First-principles data

rhombohedral Ce₄Si₃S₁₂ (R3c, #161)
functional: r²SCAN shifted to the HSE06 gap
n(0): 2.29
high-frequency dielectric constant: 5.23
n(589 nm): 2.36
birefringence in the long-wavelength limit: 0.018
Δn at 589 nm: 0.026
ν_d: 22

rhombohedral Rb₂U₃HfO₁₂ (rubidium uranium hafnium oxide) (R3̄m, #166)
functional: r²SCAN shifted to the HSE06 gap + SOC
n(0): 1.93
high-frequency dielectric constant: 3.74
n(589 nm): 1.99
birefringence in the long-wavelength limit: 0.004
Δn at 589 nm: 0.016
ν_d: 22

monoclinic C₁₅H₁₅Cl₅Cu₅N₃S₃ (Cm, #8)
functional: r²SCAN+rVV10 shifted to the HSE06 gap
n(0): 2.05
high-frequency dielectric constant: 4.21
n(589 nm): 2.21
birefringence in the long-wavelength limit: 0.270
Δn at 589 nm: 0.355
direct absorption edge (α = 1 μm⁻¹): 2.70 eV

orthorhombic Cs₂RbOCl (Cmcm, #63)
functional: r²SCAN+rVV10 shifted to the HSE06 gap
n(0): 1.74
high-frequency dielectric constant: 3.02
n(589 nm): 1.79
birefringence in the long-wavelength limit: 0.066
Δn at 589 nm: 0.075
direct absorption edge (α = 1 μm⁻¹): 2.82 eV

Na2BiInCl6 (R3)
functional: r²SCAN shifted to the HSE06 gap + SOC
n(0): 1.97
high-frequency dielectric constant: 3.89
n(589 nm): 2.10
birefringence in the long-wavelength limit: 0.002
Δn at 589 nm: 0.007
direct absorption edge (α = 1 μm⁻¹): 2.71 eV

ScZrMoO6 (P42nm)
functional: r²SCAN+U shifted to the HSE06 gap
n(0): 2.32
high-frequency dielectric constant: 5.40
n(589 nm): 2.51
birefringence in the long-wavelength limit: 0.014
Δn at 589 nm: 0.068
direct absorption edge (α = 1 μm⁻¹): 2.18 eV

NiMn2O4 (Fdd2)
functional: r²SCAN+U shifted to the HSE06 gap
n(0): 2.17
high-frequency dielectric constant: 4.72
n(589 nm): 2.27
birefringence in the long-wavelength limit: 0.271
Δn at 589 nm: 0.286
ν_d: 14

rhombohedral MgCo₂SbO₆ (R3, #146)
functional: r²SCAN+U shifted to the HSE06 gap
n(0): 2.07
high-frequency dielectric constant: 4.28
n(589 nm): 2.14
birefringence in the long-wavelength limit: 0.057
Δn at 589 nm: 0.064
ν_d: 21

Na8PbO6 (R-3)
functional: r²SCAN shifted to the HSE06 gap
n(0): 1.83
high-frequency dielectric constant: 3.36
n(589 nm): 1.94
birefringence in the long-wavelength limit: 0.006
Δn at 589 nm: 0.017
direct absorption edge (α = 1 μm⁻¹): 2.77 eV

tetragonal GaZrMoO₆ (gallium zirconium molybdenum oxide) (P4₂nm, #102)
functional: r²SCAN+U shifted to the HSE06 gap
n(0): 2.35
high-frequency dielectric constant: 5.51
n(589 nm): 2.51
birefringence in the long-wavelength limit: 0.055
Δn at 589 nm: 0.030
direct absorption edge (α = 1 μm⁻¹): 2.34 eV

K5US5 (C2/m)
functional: r²SCAN+rVV10 shifted to the HSE06 gap
n(0): 1.97
high-frequency dielectric constant: 3.89
n(589 nm): 2.09
birefringence in the long-wavelength limit: 0.015
Δn at 589 nm: 0.051
direct absorption edge (α = 1 μm⁻¹): 3.01 eV

Na2SiO2(OH)2·5H2O (P21)
functional: r²SCAN+rVV10 shifted to the HSE06 gap
n(0): 1.49
high-frequency dielectric constant: 2.21
n(589 nm): 1.49
birefringence in the long-wavelength limit: 0.006
Δn at 589 nm: 0.006
ν_d: 79
experiment: Na2SiO3(H2O)6 (α): refractive index 1.495 (at 589 nm, greatest principal value)

trigonal CaAcPuO₆ (calcium actinium plutonium oxide) (P3̄1c, #163)
functional: r²SCAN shifted to the HSE06 gap
n(0): 2.11
high-frequency dielectric constant: 4.43
n(589 nm): 2.21
birefringence in the long-wavelength limit: 0.069
Δn at 589 nm: 0.075
ν_d: 13

triclinic VP₂O₇ (P1̄, #2)
functional: r²SCAN+U shifted to the HSE06 gap
n(0): 1.81
high-frequency dielectric constant: 3.28
n(589 nm): 1.87
birefringence in the long-wavelength limit: 0.199
Δn at 589 nm: 0.244
ν_d: 17

triclinic LiAg₂(BF₄)F₂ (P1, #1)
functional: r²SCAN shifted to the HSE06 gap
n(0): 1.56
high-frequency dielectric constant: 2.43
n(589 nm): 1.58
birefringence in the long-wavelength limit: 0.050
Δn at 589 nm: 0.058
ν_d: 41

tetragonal RbSrH₂F (P4/mmm, #123)
functional: r²SCAN shifted to the HSE06 gap
n(0): 1.58
high-frequency dielectric constant: 2.49
n(589 nm): 1.61
birefringence in the long-wavelength limit: 0.015
Δn at 589 nm: 0.020
ν_d: 23

orthorhombic Fr₂LiMnO₄ (francium lithium manganese oxide) (Cmc2₁, #36)
functional: r²SCAN+U shifted to the HSE06 gap
n(0): 1.85
high-frequency dielectric constant: 3.41
n(589 nm): 1.89
birefringence in the long-wavelength limit: 0.036
Δn at 589 nm: 0.043
ν_d: 25

trigonal RbLiPdCl₆ (rubidium lithium palladium chloride) (P312, #149)
functional: r²SCAN+rVV10 shifted to the HSE06 gap
n(0): 1.96
high-frequency dielectric constant: 3.84
n(589 nm): 2.13
birefringence in the long-wavelength limit: 0.060
Δn at 589 nm: 0.103
ν_d: 5.5

high-pressure clinoenstatite (MgSiO₃) (C2/c, #15)
functional: r²SCAN shifted to the HSE06 gap
n(0): 1.64
high-frequency dielectric constant: 2.69
n(589 nm): 1.65
birefringence in the long-wavelength limit: 0.008
Δn at 589 nm: 0.008
ν_d: 82
experiment: MgSiO3 (enstatite (orthorhombic), Pbca): size of the birefringence 0.009; MgSiO3 (Pbca): electronic permittivity 2.66 (along c, 60 K, polarised infrared reflectance); MgSiO3 (enstatite): refractive index 1.65 (approximate average index)

trigonal CsSrInBr₆ (cesium strontium indium bromide) (P312, #149)
functional: r²SCAN+rVV10 shifted to the HSE06 gap
n(0): 1.71
high-frequency dielectric constant: 2.94
n(589 nm): 1.75
birefringence in the long-wavelength limit: 0.011
Δn at 589 nm: 0.013
ν_d: 27

K2NiPd2O6 (C2/m)
functional: r²SCAN+U shifted to the HSE06 gap
n(0): 2.31
high-frequency dielectric constant: 5.35
n(589 nm): 2.48
birefringence in the long-wavelength limit: 0.359
Δn at 589 nm: 0.450
ν_d: 9.5

cubic K₂NpTaO₆ (potassium neptunium tantalum oxide) (Fm3̄m, #225)
functional: r²SCAN shifted to the HSE06 gap
n(0): 2.07
high-frequency dielectric constant: 4.30
n(589 nm): 2.14
direct absorption edge (α = 1 μm⁻¹): 3.15 eV
theoretical absorption onset energy minus bandgap: 0.49 eV
direct absorption edge (α = 10 μm⁻¹): 3.34 eV

K2ICl (R-3m)
functional: r²SCAN shifted to the HSE06 gap + SOC
n(0): 1.66
high-frequency dielectric constant: 2.75
n(589 nm): 1.69
birefringence in the long-wavelength limit: 0.007
Δn at 589 nm: 0.008
ν_d: 32

orthorhombic IrPS (Pca2₁, #29)
functional: r²SCAN shifted to the HSE06 gap
n(0): 3.43
high-frequency dielectric constant: 11.8
n(589 nm): 3.72
birefringence in the long-wavelength limit: 0.015
Δn at 589 nm: 0.027
ν_d: 11

CdZnO2 (P3m1)
functional: r²SCAN shifted to the HSE06 gap
n(0): 2.17
high-frequency dielectric constant: 4.71
n(589 nm): 2.25
birefringence in the long-wavelength limit: 0.054
Δn at 589 nm: 0.220
direct absorption edge (α = 1 μm⁻¹): 1.49 eV

Na2Pb3PuSe6 (C2/m)
functional: r²SCAN+rVV10 shifted to the HSE06 gap
n(0): 3.13
high-frequency dielectric constant: 9.81
n(589 nm): 3.00
birefringence in the long-wavelength limit: 0.277
Δn at 589 nm: 0.151
direct absorption edge (α = 1 μm⁻¹): 1.06 eV

PbTm2S4 (Pnma)
functional: r²SCAN shifted to the HSE06 gap
n(0): 2.63
high-frequency dielectric constant: 6.89
n(589 nm): 2.81
birefringence in the long-wavelength limit: 0.017
Δn at 589 nm: 0.013
ν_d: 12

tetragonal Y₂MoSiO₈ (I4̄, #82)
functional: r²SCAN shifted to the HSE06 gap
n(0): 2.07
high-frequency dielectric constant: 4.28
n(589 nm): 2.12
birefringence in the long-wavelength limit: 0.102
Δn at 589 nm: 0.120
ν_d: 25

rhombohedral Sr₃BiRhO₆ (strontium bismuth rhodium oxide) (R3̄c, #167)
functional: r²SCAN shifted to the HSE06 gap + SOC
n(0): 2.30
high-frequency dielectric constant: 5.29
n(589 nm): 2.45
birefringence in the long-wavelength limit: 0.260
Δn at 589 nm: 0.335
ν_d: 7.7

tetragonal LiNpS₂ (lithium neptunium sulfide) (I4₁/amd, #141)
functional: r²SCAN shifted to the HSE06 gap
n(0): 2.93
high-frequency dielectric constant: 8.59
n(589 nm): 2.24
birefringence in the long-wavelength limit: 0.642
Δn at 589 nm: 1.047
direct absorption edge (α = 1 μm⁻¹): 1.06 eV

monoclinic FrBe₂F₅ (francium beryllium fluoride) (C2, #5)
functional: r²SCAN shifted to the HSE06 gap
n(0): 1.41
high-frequency dielectric constant: 2.00
n(589 nm): 1.42
birefringence in the long-wavelength limit: 0.001
Δn at 589 nm: 0.001
ν_d: 100

cubic RbAg₃ZrS₄ (rubidium silver zirconium sulfide) (P4̄3m, #215)
functional: r²SCAN+rVV10 shifted to the HSE06 gap
n(0): 2.18
high-frequency dielectric constant: 4.74
n(589 nm): 2.29
direct absorption edge (α = 1 μm⁻¹): 3.14 eV
theoretical absorption onset energy minus bandgap: 0.75 eV
direct absorption edge (α = 10 μm⁻¹): 4.07 eV